Simulation summary

We ran r2SCAN on Sc4CoCu3 (P4/mmm) and found that its bulk modulus is 96 GPa. We ran r2SCAN on Sc4AsSe3 (I4/mmm) and found that its bulk modulus is 88 GPa. When CaMgAg5 (I-4m2) is calculated with r2SCAN, the bulk modulus is 72 GPa. We ran r2SCAN on Hf2Rh3Ir3 (Pmmm) and found that its bulk modulus is 269 GPa. We ran r2SCAN on La21Mn8C12Bi7 (Fm-3m) and found that its bulk modulus is 55 GPa. When Mg2TiAl5 (I4/mmm) is calculated with r2SCAN, the bulk modulus is 84 GPa. We ran r2SCAN on Rh7Si (Fm-3m) and found that its bulk modulus is 274 GPa. When La6Mg2CO (Fm-3m) is calculated with r2SCAN, the bulk modulus is 54 GPa. When Mo3Al8 (C2/m) is calculated with r2SCAN, the bulk modulus is 154 GPa. We ran r2SCAN on čejkaite (Na4UO2(CO3)3) (Cc) and found that its bulk modulus is 44 GPa. We ran r2SCAN+rVV10 on Sr2LaInSe5 (Cmc21) and found that its bulk modulus is 41 GPa. When Fe3Ir8 (C2/m) is calculated with r2SCAN, the bulk modulus is 303 GPa. We ran r2SCAN+U on Ni2MnRhO6 (R3) and found that its bulk modulus is 209 GPa. When Bi3O5 (P-1) is calculated with r2SCAN, the bulk modulus is 70 GPa. When Y3As2Se (Immm) is calculated with r2SCAN, the bulk modulus is 83 GPa. We ran r2SCAN on Y2Si3 (Imm2) and found that its bulk modulus is 82 GPa. When InAsSe (Pnma) is calculated with r2SCAN+rVV10, the bulk modulus is 23 GPa. We ran r2SCAN on Hf2Cu4ZnAl (P-3m1) and found that its bulk modulus is 144 GPa. We ran r2SCAN on BaZnV2O7 (P21/c) and found that its bulk modulus is 52 GPa. We ran r2SCAN+rVV10 on Ca8As5P (I-4) and found that its bulk modulus is 51 GPa. When CdSnSbAs (I212121) is calculated with r2SCAN+rVV10, the bulk modulus is 50 GPa. We ran r2SCAN on ordered W0.5Mo0.5C (Pmm2) and found that its bulk modulus is 383 GPa. Experiment gives W0.5Mo0.5C (alloy, P-6m2) a bulk modulus of 399.9 GPa (in situ high-pressure XRD). When Ca2YNi4Ga2 (C2/m) is calculated with r2SCAN, the bulk modulus is 79 GPa. When Ta3GaN (Cmcm) is calculated with r2SCAN, the bulk modulus is 247 GPa. When Ta2NbMo (Fm-3m) is calculated with r2SCAN, the bulk modulus is 213 GPa. We ran r2SCAN on CaCu5-type GdFe5 and found that its bulk modulus is 117 GPa. When V6MnIn (Pm-3) is calculated with r2SCAN, the bulk modulus is 156 GPa. When SrCaPdAl (R3m) is calculated with r2SCAN+rVV10, the bulk modulus is 28 GPa. When HfTa2Ga (Cmcm) is calculated with r2SCAN, the bulk modulus is 160 GPa. When LaHf2Pd9 (P4/mmm) is calculated with r2SCAN, the bulk modulus is 161 GPa. When CaPtAgGa2 (P4/nmm) is calculated with r2SCAN, the bulk modulus is 88 GPa. When Sr6Y2Ga4O15 (C2) is calculated with r2SCAN, the bulk modulus is 94 GPa.